BaSe3 (barium triselenide) (space group No. 113) ((001)-plane biaxial strain: +2.25%, cell clamped out of plane) was studied in DFT-PBEsol, where its energy relative to the unstrained cell equals 7.331 meV/atom and its mean in-plane stress, positive in tension equals 1.887 GPa.
InGaAsN (space group No. 24) was studied in PET-OMat-S (machine-learned potential), where its volume equals 19.2 Å³ per atom.
wurtzite gallium antimonide (+2% (10-10) biaxial strain) was studied in PBEsol+D3(BJ) (remark: without LO-TO splitting), where its highest zone-center phonon equals 227 cm⁻¹. As measured, GaSb (F-43m) has a highest zone-centre phonon of 226 cm⁻¹ (by Raman scattering, on a bulk sample).
NaBiF2I2 (space group No. 99) was studied in SevenNet-l3i5 (machine-learned potential) (remark: doubtful: it relaxed to a cell whose proportions differ from the given one's by over 8%), where its volume equals 27.8 Å³ per atom.
In4P2AsSb (space group No. 8) was studied in GFN1-xTB (tight binding), where its volume equals 28.6 Å³ per atom.
Within DFT-PBEsol, CsCl-type SiRu (space group Pm-3m) is found to have a bulk modulus of 277 GPa.
Within DFT-PBE, Y3TlZnP4 (space group No. 215) (under uniaxial strain of +0.8% in the [111] direction) is found to have a hole mass (harmonic mean over directions) of 0.819 m_e, an energy relative to the unstrained cell of 0.103 meV/atom and a uniaxial stress, positive in tension of 0.165 GPa.
MoPtNi (space group No. 44) (uniaxially strained by +2% along [001], zero transverse strain) was studied in DFT-PBE, where its density of states within about 0.2 eV of the Fermi level equals 0.695 states/eV per atom and its mean Fermi velocity equals 4.110 10⁵ m/s.
Li2SrNb2O7 (space group I4/mmm) (-3% biaxial strain in the (001) plane) was studied in DFT-PBEsol (remark: doubtful: the differences between the cells may be largely numerical noise or rounding), where its electron effective mass equals 0.39 electron masses.
Within MACE-MPA-0 (machine-learned potential), CaSrPb2O6 (space group No. 123) is found to have a formation energy of -1.69 eV per atom.
Within PBE+D3(BJ), TiSSe (space group No. 11) is found to have a mean distance from the Ti site to its 6 nearest neighbours of 2.476 Å.
Within PET-OMat-S (machine-learned potential), FeSe (iron selenide) (space group No. 186) (remark: not the ground state) is found to have an elastic Debye temperature of 101.7 K. Experiment gives FeSe (P4/nmm) a Debye temperature of 223 K (in the orthorhombic phase below about 90 K, from the low-temperature heat capacity, on a single crystal).
orthorhombic BaI2 (space group Pnma) was studied in HSE06@PBE, where its calculated smallest direct gap equals 4.415 eV.
NbW3S8 (space group No. 25) (+0.5% (010) biaxial strain) was studied in vdW-DF-C09 (remark: doubtful), where its density of states within about 0.4 eV of the Fermi level equals 0.228 states/eV per atom.
ordered PdGe0.5Si0.5 (space group No. 31) (+2% (100) biaxial strain) was studied in DFT (LDA), where its calculated band gap equals 0.00 eV.
AlN (aluminum nitride) (+0.75% (0001) biaxial strain) was studied in SevenNet-l3i5 (machine-learned potential), where its energy relative to the unstrained cell equals 1.608 meV/atom and its mean in-plane stress, positive in tension equals 3.191 GPa.
Within RPBE, InGa2Al2P5 (space group R3m) (+3% biaxial strain in the (11-20) plane) is found to have a hole mass (harmonic mean over directions) of 0.310 m_e.
Within DFT-PBE, a free-standing 2D crystal of SnSe2 (tin diselenide) is found to have an ionization energy of 6.05 eV.
Within DFT (LDA), NbMo3C2N2 (space group No. 6) is found to have a formation energy of -0.59 eV per atom.
ScGaZnO4 (space group No. 160) was studied in MACE-MPA-0 (machine-learned potential), where its volume equals 11.7 Å³ per atom.
Bi6Se2Te7 (space group No. 12) was studied in DFT (LDA), where its hole mass (harmonic mean over directions) equals 0.173 m_e.
titanium dioxide(B) (under uniaxial strain of +3.6% in the [010] direction) was studied in Buckingham (force field), where its volume equals 12.2 Å³ per atom. When unstrained TiO2 (P42/mnm) is measured, the volume is 10.41 Å³/atom (diffraction).
Within DFT-PBE, SrAl2TiO6 (space group No. 123) is found to have an elastic constant C13 of 94.84 GPa, an elastic constant C33 of 342.4 GPa, an elastic constant C44 of 113.1 GPa, a Poisson's ratio (Hill average) of 0.236, a longitudinal speed of sound in a polycrystal of 8.527 km/s and a transverse speed of sound in a polycrystal of 5.011 km/s.
VRuO4 (space group No. 65) (under uniaxial strain of +2.4% in the [001] direction) was studied in DFT-r2SCAN, where its density of states at the Fermi level equals 0.684 states/eV per atom.